Simulation summary

(1 0 1)-oriented Pt4NiAg surface (space group P4/mmm), 8.0 Å thick | r²SCAN | ⟨d_NN⟩: 2.620 Å | film thickness (nucleus to nucleus): 6.938 Å | separation of the closest pair of atoms: 2.529 Å
(1 0 0)-oriented Zr3Se2 surface (space group I4/mmm), 7.3 Å thick | PET-MAD-S 1.6 (machine-learned potential) | surface formation energy: 1.57 J/m²
Na2GeHfSe4 (space group P2/m), neutral Ge_Hf, 32-atom supercell, referenced to the pure elements | HSE (remark: doubtful: it includes the strain energy of another functional's geometry) | ΔE_f: 4.71 eV
La2Zn2AlIn (space group Cm) | GGA-PBEsol | B_0: 59 GPa
MgCd2ZnS4 (space group I-4) | r²SCAN+D4 | calculated largest gap near E_F: 2.335 eV | calculated E_gap (HOMO-LUMO): 2.335 eV
LiMnBO3 (space group P-6), neutral O vacancy (site 1 of 3), 36-atom cell, from the pure elements | HSE (remark: not the ground state) | ΔE_f: 6.02 eV
(1 1 0)-oriented TiTaMoCo surface (space group F-43m), 6.5 Å thick | GGA-PBEsol | WF: 4.61 eV
(0 1 0)-oriented SrZnGa2 surface (space group Cmcm), 10.6 Å thick | r²SCAN+D3(BJ) (remark: doubtful) | electronic density of states near the Fermi level (within about 0.2 eV): 0.329 states/eV per atom
CaCuSn (space group P31m), neutral Ca_i, 27-atom supercell, referenced to the pure elements | r²SCAN+SOC (remark: doubtful: it includes the strain energy of another functional's geometry) | ΔE_f: 2.18 eV
La5Co2Ge (space group Fmmm) | LDA | electronic density of states near the Fermi level (within about 0.4 eV): 0.963 states/eV per atom
(1 1 0)-oriented Ca5Pd4Ag surface (space group P4/mmm), 7.4 Å thick | r²SCAN | surface formation energy: 0.79 J/m²
TaTi2SnS8 (space group C2/m), neutral V_S (site 2 of 4), calculated in a cell of 24 atoms | rVV10 | electronic density of states near the Fermi level (within about 0.4 eV): 0.591 states/eV per atom
α-caesium perrhenate | LDA | E_form: -2.19 eV atom⁻¹; vs experiment: CsReO4 (Pnma): formation enthalpy -1104 kJ/mol (evaluated thermochemical data)
chalcopyrite AISe | r²SCAN | length of lattice vector a: 6.154 Å | c-axis lattice parameter: 11.86 Å; vs experiment: a = 6.095, c = 11.69 Å (chalcopyrite, 298 K)
AgTeF6 (space group Fm-3m), (110) surface, 9.1 Å film | r²SCAN+SOC | electronic density of states near the Fermi level (within about 0.2 eV): 0.195 states/eV per atom
Ba5Ga5Sn (space group P-6m2), Hg_Ga (3-fold site), 1 out of 20 | r²SCAN | length of lattice vector a: 6.033 Å | c-axis lattice parameter: 10.96 Å | average bond length at the dopant site (3 nearest neighbors): 2.805 Å | change in average atomic volume: 0.760 %
SnGeIn4Se8 (space group R3m), neutral V_Se (next to 1 Ge, 2 In and 1 Sn), 28-atom supercell, referenced to the pure elements | GGA-PBEsol | ΔE_f: 1.00 eV
ZrCo2BSi (space group I4mm), Al substituting for B, 1 in 5 | HSE | electronic density of states near the Fermi level (within about 0.4 eV): 0.287 states/eV per atom
(0 1 0)-oriented Na2TlAs surface (space group P21/m), 4.5 Å thick | GGA-PBEsol | CBM depth below vacuum: 2.30 eV
Fe3NiN (space group Pm-3m), Pd substituting for Ni, 1 in 8 | PBEsol+DMFT | largest paramagnetic-state d-shell local moment at long times: 1.567 μB | largest equal-time local magnetic moment of any d shell: 2.263 μB
Sc2Se (space group P-3m1), neutral Se vacancy, 27-atom cell | r²SCAN | average outward relaxation of the first-neighbor shell around the defect: -0.094 Å | max. displacement of host atoms: 0.110 Å
monoclinic zirconium(IV) oxide, Ru_Zr, 25% Ru substitution | r²SCAN | calculated E_gap (HOMO-LUMO): 0.208 eV
SrWO4 (space group C2/c), Si substituting for W, 1 in 4 | GGA-PBEsol (remark: doubtful: it relaxed to a cell whose proportions differ from the given one's by over 8%) | total spin magnetic moment of the cell: 2 μB | largest local spin magnetic moment μ_spin: 0.401 μB
MgLaNi2Si2 (space group C2/m), Zn_Ni, 1 out of 8 | r²SCAN | length of lattice vector a: 7.114 Å | unit-cell parameter b: 4.108 Å | c-axis lattice parameter: 7.044 Å | average bond length at the dopant site (7 nearest neighbors): 2.660 Å | change in average atomic volume: 1.172 %
GeSbTe3, S_Te (next to 1 Ge and 2 Sb) in a sheet, 4.17% S substitution | r²SCAN (remark: doubtful) | WF: 5.07 eV
BaPd3Ga4 (space group P4/mmm) | r²SCAN | length of lattice vector a: 4.396 Å | c-axis lattice parameter: 8.275 Å
HfTiWGe6 (space group P2), neutral V_Ge (next to 5 Ge, 1 Hf, 1 Ti and 3 W), 36-atom supercell, referenced to the pure elements | r²SCAN+SOC (remark: doubtful: it includes the strain energy of another functional's geometry) | ΔE_f: 1.19 eV
(1 1 0)-oriented NbW3 surface (space group Fm-3m), 6.7 Å thick | WC (remark: doubtful: it includes the strain energy of another functional's geometry) | surface formation energy: 3.56 J/m²
Nb5Te4 (space group I4/m), P_Te, 1 out of 12 | r²SCAN-L | electronic density of states near the Fermi level (within about 0.4 eV): 0.612 states/eV per atom
SrCaMg4Al4N8 (space group P1) | PET-OMAD-S (machine-learned potential) | atomic volume: 12.2 A^3/atom
Ca4LuB3O10 (space group Cm), neutral V_O (site 4 of 6), 36-atom supercell, referenced to the pure elements | HSE | ΔE_f: 6.46 eV
AlInGa2O6 (space group P31) | HSEsol | calculated bandgap energy: 3.97 eV